DFT (PBE) gives YTlOSe (Pmm2, no. 25) (+1.6% biaxial strain in the (010) plane, other dimensions held) a calculated band gap of 0.7 eV.
As measured, SiC (phase not stated) has a band gap of 3.26 eV. GW (G₀W₀@PBE) predicts that silicon carbide (P3m1, no. 156) has a calculated band gap of 1.3 eV.
HSE06@PBE predicts that W₃MoSe₈ (P6̄m2, no. 187) (on the lattice of W3MoS8) has a calculated band gap of 1.0 eV.
DFT (PBEsol) predicts that a 2D form of ZrMoS₄ (+0.5% biaxial strain in its plane) has a calculated band gap of 0.0 eV.
HSE06 hybrid DFT gives GaScSi2O7 (C2) a calculated band gap of 5.9 eV.
DFT (PBE) gives HfTi₂VO₈ (Pmmm, no. 47) (+2% uniaxial strain along [001]) a calculated band gap of 0.0 eV.
DFT (PBE) gives CaFe₂PAs (P3m1, no. 156) (at 4 GPa) a calculated band gap of 0.0 eV.
HSE06@PBE gives W₃MoO₁₂ (Cm, no. 8) (-2.4% uniaxial strain along [100]) a calculated band gap of 2.6 eV.
DFT (PBE) predicts that rock-salt titanium carbide (+1.5% biaxial strain in the (001) plane, other dimensions held) has a calculated band gap of 0.0 eV.
HSE06 hybrid DFT gives TiGeO4 (F-43m) a calculated band gap of 5.9 eV.
WC gives Ti₃P₂Te₃ (P6̄2m, no. 189) a calculated band gap of 0.0 eV.
In experiments on PbBr2 (Pnma), the optical gap is 3.97 eV (8 K, polarized reflectance). GW (G₀W₀@PBE) predicts that PbBr2 (Cmce) has a calculated band gap of 3.7 eV.